DFT results

CuCd2Zn5O8 (#156)
functional: SevenNet-0 (machine-learned potential)
atomic volume: 13.4 Å3/atom

rock-salt SnP (#225), ε = +4.5% along [001], all other strain components zero
functional: PET-MAD-S 1.6 (machine-learned potential)
remark: without LO-TO splitting
highest optical phonon frequency at Γ: 104 cm^-1

TiS2, free-standing 2D crystal, in the TiSe2 lattice
functional: HSE06
electron affinity (EA): 5.38 eV

Pb3Cd2Se5 (#12), under biaxial strain of -2% in the (001) plane
functional: r²SCAN
lattice parameter a: 12.93 Å
lattice parameter b: 5.944 Å
c-axis lattice parameter: 9.428 Å
volumetric mass density: 7.850 g/cm³
mean NN distance: 2.843 Å
shortest center-to-vertex distance in the Cd coordination polyhedron: 2.754 Å

Zn2SeTe (#156)
functional: PET-OMat-S (machine-learned potential)
Voigt–Reuss–Hill shear modulus: 22.61 GPa
Young's modulus (Voigt–Reuss–Hill average): 58.39 GPa
stiffness matrix element C11: 79.10 GPa
stiffness matrix element C12: 35.69 GPa
stiffness matrix element C13: 23.75 GPa
stiffness matrix element C33: 94.64 GPa

Al3As2Sb (#119)
functional: MS2
heat of formation: -0.45 eV/atom

Ge2STe (#8)
functional: HSE06
calculated smallest valence-to-conduction band gap at the same k-point: 0.835 eV

Ag2TaNbO6 (#148)
functional: SevenNet-0 (machine-learned potential)
Voigt–Reuss–Hill shear modulus: 53.47 GPa
Young's modulus (Voigt–Reuss–Hill average): 144.8 GPa
stiffness matrix element C11: 248.4 GPa
stiffness matrix element C12: 114.3 GPa
stiffness matrix element C13: 132.3 GPa
stiffness matrix element C33: 232.0 GPa

WMoCrN3 (#155)
functional: SevenNet-l3i5 (machine-learned potential)
Voigt–Reuss–Hill shear modulus: 132.2 GPa
Young's modulus (Voigt–Reuss–Hill average): 347.9 GPa
stiffness matrix element C11: 499.2 GPa
stiffness matrix element C12: 248.6 GPa
stiffness matrix element C13: 165.3 GPa
stiffness matrix element C33: 674.0 GPa

CdSe (#154)
functional: LDA
Voigt–Reuss–Hill shear modulus: 9.79 GPa
Young's modulus (Voigt–Reuss–Hill average): 26.64 GPa
stiffness matrix element C11: 49.50 GPa
stiffness matrix element C12: 11.91 GPa
stiffness matrix element C13: 23.14 GPa
lab value: CdSe (P63mc): shear modulus 15.3 GPa, Young's modulus 42 GPa

ZrTi2N3 (#12), C2/m configuration
functional: LDA
remark: doubtful: it includes the strain energy of another functional's geometry
energy relative to the Immm ordering: -7.961 meV/atom

In3Ga3As5Sb (#8)
functional: PBE
calculated band gap: 0.00 eV

KLiTa2O6 (#146), pressure: 3 GPa
functional: PBE
atomic volume: 12.3 Å3/atom

Fe9CoPtPd (Pm), +1.6% uniaxial strain along [001], other dimensions held
functional: PBEsol
net spin moment: 2.22 μB/atom

Hf2VS6 (#12), +3.6% (010) biaxial strain, out-of-plane dimension fixed
functional: PBE+D3(BJ)
density of electronic states g(E) within roughly 0.2 eV on either side of the Fermi level: 0.467 states/eV per atom
DOS spin polarization near EF: 96.43 %
largest local magnetic moment (spin contribution): 1.032 μB
average in-plane normal stress (+ tensile, − compressive): 3.083 GPa

zinc-blende AlP (F-43m)
functional: HSEsol
calculated band gap: 2.20 eV
lab value: band gap 2.4 eV (300 K)

SnSb2Te4, free-standing 2D crystal
functional: PBE
softest optical mode frequency at q = 0 (negative if unstable): 30.28 cm^-1

NiAuSn6Bi2 (C2)
functional: MACE-MPA-0 (machine-learned potential)
atomic volume: 25.9 Å3/atom

Cd2AsCl (P3m1), at 4.5 GPa
functional: PBEsol
atomic volume: 24.1 Å3/atom

In4As3Sb (Cm), +1% biaxial strain in the (001) plane
functional: PBEsol
atomic volume: 30.1 Å3/atom

YAl2N3 (#71), in the YSc2N3 lattice
functional: PET-OMAD-S (machine-learned potential)
remark: without LO-TO splitting
highest optical phonon frequency at Γ: 509 cm^-1

SiSn (Pmma), -0.8% biaxial strain in the (001) plane
functional: PBE0
calculated band gap: 0.00 eV

alpha-Ta
functional: r²SCAN
atomic volume: 18.2 Å3/atom
lab value: volume 18.01 Å³/atom (diffraction)

Ti2SO (#44)
functional: PBEsol
atomic volume: 12.1 Å3/atom